DFT results

| compound | symmetry | functional | remark | calculated energy band gap [eV] | observed |
|---|---|---|---|---|---|
| NiBr2 | R-3m, #166 | HSE06 hybrid DFT | - | 3.41 | band gap 3.5 eV (single crystal, 100 K, photoconductivity) |
| hexagonal ErH3 | - | HSE06 hybrid DFT | 4f levels left out | 0.15 | - |
| BaAgZnF7 | P21/c, #14 | HSE06 hybrid DFT | - | 2.70 | - |
| Mg2Pd8Bi | C2/m, #12 | r2SCAN meta-GGA | - | 0.00 | - |